Mg₄CuGa [I422]
functional: r2SCAN meta-GGA
a: 6.581 Å
c-axis lattice parameter: 5.208 Å
calculated density: 3.394 g cm⁻³
mean nearest-neighbour distance: 2.724 Å
shortest bond length from Ga to its first coordination sphere: 2.604 Å
maximum distance from Ga to its first-shell neighbors: 2.784 Å

Ti₂InN MAX phase, under biaxial strain of +0.8% in the (101̄0) plane
functional: r2SCAN meta-GGA
a: 3.068 Å
c-axis lattice parameter: 14.15 Å
calculated density: 6.425 g cm⁻³
mean nearest-neighbour distance: 2.320 Å
shortest bond length from Ti to its first coordination sphere: 2.096 Å
maximum distance from Ti to its first-shell neighbors: 2.108 Å
experiment: unstrained Ti2InN (P63/mmc): a = 3.077, c = 14.021 Å (powder, X-ray diffraction); unstrained Ti2InN (hexagonal, P63/mmc): density 6.54 g/cm³ (X-ray density)

SrCuSn [P6₃/mmc]
functional: r2SCAN meta-GGA
a: 4.428 Å
c-axis lattice parameter: 9.626 Å
calculated density: 5.482 g cm⁻³
mean nearest-neighbour distance: 2.875 Å

Nb₂Mo₂AgCu₃ [P4mm], under biaxial strain of +0.8% in the (001) plane
functional: r2SCAN meta-GGA
a: 3.296 Å
c-axis lattice parameter: 11.33 Å
calculated density: 9.122 g cm⁻³
mean nearest-neighbour distance: 2.653 Å
shortest bond length from Mo to its first coordination sphere: 2.612 Å
maximum distance from Mo to its first-shell neighbors: 3.296 Å

Ga₄N₃P [R3m], P = 6 GPa
functional: r2SCAN meta-GGA
a: 3.295 Å
c-axis lattice parameter: 32.90 Å
calculated density: 5.665 g cm⁻³
mean nearest-neighbour distance: 1.974 Å
shortest bond length from N to its first coordination sphere: 1.927 Å
maximum distance from N to its first-shell neighbors: 1.992 Å

triclinic CaGe₂O₅, under biaxial strain of +3% in the (010) plane
functional: HSE06 hybrid DFT
a: 5.618 Å
unit-cell parameter b: 5.475 Å
c-axis lattice parameter: 7.108 Å
calculated density: 4.614 g cm⁻³
mean nearest-neighbour distance: 1.852 Å
shortest bond length from Ca to its first coordination sphere: 2.307 Å
experiment: CaGe2O5 (P-1): c = 6.862 Å (powder X-ray diffraction, on the paper's own axes); unstrained CaGe2O5 (phase not stated): density 4.86 g/cm³

RbGaHf₂O₆ [P4/mmm], P = 7.5 GPa
functional: r2SCAN meta-GGA
a: 5.882 Å
c-axis lattice parameter: 3.990 Å
calculated density: 7.314 g cm⁻³
mean nearest-neighbour distance: 2.042 Å
shortest bond length from Ga to its first coordination sphere: 1.899 Å
maximum distance from Ga to its first-shell neighbors: 1.899 Å

GaSb₅ [C2/c], P = 6 GPa
functional: rev-vdW-DF2
a: 9.816 Å
unit-cell parameter b: 11.55 Å
c-axis lattice parameter: 6.089 Å
calculated density: 7.564 g cm⁻³
mean nearest-neighbour distance: 2.886 Å
Sb-site bond distance averaged over the first neighbor shell: 3.346 Å

Rh₈Ge [I4/mmm], under biaxial strain of +3% in the (110) plane
functional: r2SCAN meta-GGA
a: 8.026 Å
c-axis lattice parameter: 3.932 Å
calculated density: 11.78 g cm⁻³
mean nearest-neighbour distance: 2.628 Å
shortest bond length from Ge to its first coordination sphere: 2.626 Å
maximum distance from Ge to its first-shell neighbors: 2.855 Å

Ge2Si5C5Sn2 [R3m]
functional: r2SCAN meta-GGA
a: 3.427 Å
c-axis lattice parameter: 60.59 Å
calculated density: 4.714 g cm⁻³
mean nearest-neighbour distance: 2.016 Å

In2Ga2Te3S [Fmm2]
functional: r2SCAN meta-GGA
a: 6.583 Å
unit-cell parameter b: 11.89 Å
c-axis lattice parameter: 12.02 Å
calculated density: 5.536 g cm⁻³
mean nearest-neighbour distance: 2.677 Å

C₄H₇I₂NS₂ [Cc]
functional: r²SCAN+D3(BJ)
a: 16.11 Å
unit-cell parameter b: 5.892 Å
c-axis lattice parameter: 12.54 Å
calculated density: 2.697 g cm⁻³
mean nearest-neighbour distance: 1.408 Å
β (conventional cell): 126.7 deg
experiment: a = 16.121, b = 5.95, c = 13.105 Å (293 K, X-ray diffraction, on the paper's own axes)

NbV₃O₁₀ [P1]
functional: r2SCAN meta-GGA
a: 5.460 Å
unit-cell parameter b: 5.461 Å
c-axis lattice parameter: 6.245 Å
calculated density: 3.806 g cm⁻³
mean nearest-neighbour distance: 1.723 Å
shortest bond length from V to its first coordination sphere: 1.596 Å

Zr₂Mo₂CrC₅ [R3m]
functional: r2SCAN meta-GGA
a: 3.167 Å
c-axis lattice parameter: 38.10 Å
calculated density: 7.321 g cm⁻³
mean nearest-neighbour distance: 2.200 Å
shortest bond length from C to its first coordination sphere: 2.138 Å
maximum distance from C to its first-shell neighbors: 2.314 Å

Pt₃Ni₅ [R3̄m], P = 2.5 GPa
functional: DFT (PBEsol)
a: 2.634 Å
c-axis lattice parameter: 49.35 Å
calculated density: 14.77 g cm⁻³
mean nearest-neighbour distance: 2.506 Å
⟨d⟩ from the Pt site to its 12 NNs: 2.621 Å

Ga₂Se₃S₂ [Cm]
functional: HSE06 hybrid DFT
a: 10.42 Å
unit-cell parameter b: 6.307 Å
c-axis lattice parameter: 7.319 Å
calculated density: 4.283 g cm⁻³
mean nearest-neighbour distance: 2.353 Å
β (conventional cell): 134.8 deg

CaCoNi₂Ga₄ [R3̄m], under biaxial strain of -0.75% in the (101̄0) plane
functional: r2SCAN meta-GGA
a: 4.013 Å
c-axis lattice parameter: 26.78 Å
calculated density: 6.653 g cm⁻³
mean nearest-neighbour distance: 2.513 Å
shortest bond length from Co to its first coordination sphere: 2.470 Å
maximum distance from Co to its first-shell neighbors: 2.478 Å

CsNa₂Mn₂F₇ [I4/mmm]
functional: PBE+U
a: 4.295 Å
c-axis lattice parameter: 20.71 Å

Y2Ga2Ge2N [I4/mmm]
functional: r2SCAN meta-GGA
a: 4.267 Å
c-axis lattice parameter: 14.46 Å
calculated density: 6.013 g cm⁻³
mean nearest-neighbour distance: 2.383 Å

Ba2CaNbS6 [C2/m]
functional: r2SCAN meta-GGA
a: 12.36 Å
unit-cell parameter b: 6.840 Å
c-axis lattice parameter: 7.474 Å
calculated density: 3.851 g cm⁻³
mean nearest-neighbour distance: 2.611 Å
β (conventional cell): 125.0 deg

V₅Ge₃ [P6₃/mcm]
functional: r2SCAN meta-GGA
remark: doubtful
a: 7.262 Å
c-axis lattice parameter: 4.945 Å
calculated density: 6.950 g cm⁻³
mean nearest-neighbour distance: 2.479 Å
shortest bond length from Ge to its first coordination sphere: 2.481 Å
maximum distance from Ge to its first-shell neighbors: 2.951 Å
experiment: a = 7.29 Å (Mn5Si3 type)

Ti2V2C3 [R3m], at 3 GPa
functional: r2SCAN meta-GGA
a: 2.996 Å
c-axis lattice parameter: 28.35 Å
calculated density: 5.280 g cm⁻³
mean nearest-neighbour distance: 2.046 Å
shortest bond length from C to its first coordination sphere: 1.972 Å
maximum distance from C to its first-shell neighbors: 2.234 Å

In5GaN3As3 [P3m1]
functional: r2SCAN meta-GGA
a: 3.545 Å
c-axis lattice parameter: 18.76 Å
calculated density: 7.405 g cm⁻³
mean nearest-neighbour distance: 2.504 Å
shortest bond length from N to its first coordination sphere: 2.363 Å
maximum distance from N to its first-shell neighbors: 2.444 Å

MnRhPt₆ [I4/mmm]
functional: DFT (PBEsol)
a: 5.495 Å
c-axis lattice parameter: 7.742 Å
calculated density: 18.87 g cm⁻³
mean nearest-neighbour distance: 2.742 Å